Simulation summary

Task: estimate the r²SCAN+rVV10 result for KLa2GdO4I2 [P4/mmm] (remark: the magnetic order is undecided).
Answer: largest atomic moment 6.91 μB, magnetisation 0.35 T and lead of parallel spins over the best other order 0.0 meV per magnetic atom

Q: What does DFT-r2SCAN give for orthorhombic Gd2MnN3 [Immm]?
A: The shear modulus is 110 GPa and the Young's modulus is 272 GPa.

Q: What does r²SCAN+rVV10 give for Li2Al2GeTe6 [I-42d]?
A: The net moment is 0.00 μB/atom.

Q: What does DFT-r2SCAN give for NiAs-type RhBi?
A: The volume is 21.0 Å³/atom.
Experimentally, it has a volume of 20.55 Å³/atom (diffraction).

Task: estimate the r²SCAN+rVV10 result for LaTa3W2MoS12 [P3].
Answer: density 6.82 g/cm³ and cohesive energy 5.91 eV/atom

Task: estimate the r²SCAN+U result for PoO2 [Fm-3m].
Answer: volume 13.5 Å³/atom
As measured, it has a volume of 15.33 Å³/atom (diffraction).

Q: What does DFT-r2SCAN give for monoclinic LiZn5Ti12O30 [Cm]?
A: The energy of formation is -2.87 eV/atom.

Task: estimate the DFT-r2SCAN result for orthorhombic Mn3Fe3Ga2 [Pmmm].
Answer: shear modulus 64 GPa and Young's modulus 163 GPa